compound	symmetry	case	functional	remark	result	measured
titanium chromium oxide TiCrO3	R3c	-	DFT-PBE	-	volume 10 Å³/atom	-
BiTaSe4	Cmmm	-	DFT-PBE	-	density of states within about 0.2 eV of the Fermi level 0.236 states/eV per atom	-
TiPBr	P3m1	-1% biaxial strain in the (0001) plane	PBE+D3(BJ)	-	strain normal to the (0001) plane 0.325 %	-
Ce1 O2 S1 Ti1	P4/mmm	-	DFT-PBE	-	net magnetic moment 0.2 μB/atom	-
manganese chromium telluride MnCr2Te4	C2/m	-	MACE-MPA-0 (machine-learned potential)	-	volume 25 Å³/atom	-
O2 Se1 Sr3	P-3m1	-	PBEsol+D3(BJ)	-	hole mass (harmonic mean over directions) 0.554 m_e	-
NbCo2Pt intermetallic	P4/mmm	-2% uniaxial strain along [110]	PET-OMat-S (machine-learned potential)	-	volume 13 Å³/atom	-
K3FeCo2F9	P63/mmc	-	PBE+U	-	lattice constant a 5.961 Å; lattice constant c 14.52 Å	-
4H-carborundum	-	+1% biaxial strain in the (11-20) plane	DFT-PBEsol	without LO-TO splitting	highest zone-center phonon frequency 885 cm-1	unstrained SiC (3C (zinc blende), F-43m): highest zone-centre phonon 797.5 cm⁻¹ (292 K, FTIR reflectance)
Li3Ag3Sn2	Pmm2	-	DFT-PBEsol	-	bulk modulus 62 GPa	-
iron monoboride (FeB)	Pnma	-	DFT-PBEsol	-	net magnetic moment 0.6 μB/atom	saturation moment per atom 0.56 μB (extrapolated to 0 K)
indium aluminum arsenide In2AlAs3	P3m1	-	PBE0	-	calculated smallest direct gap 1.366 eV	-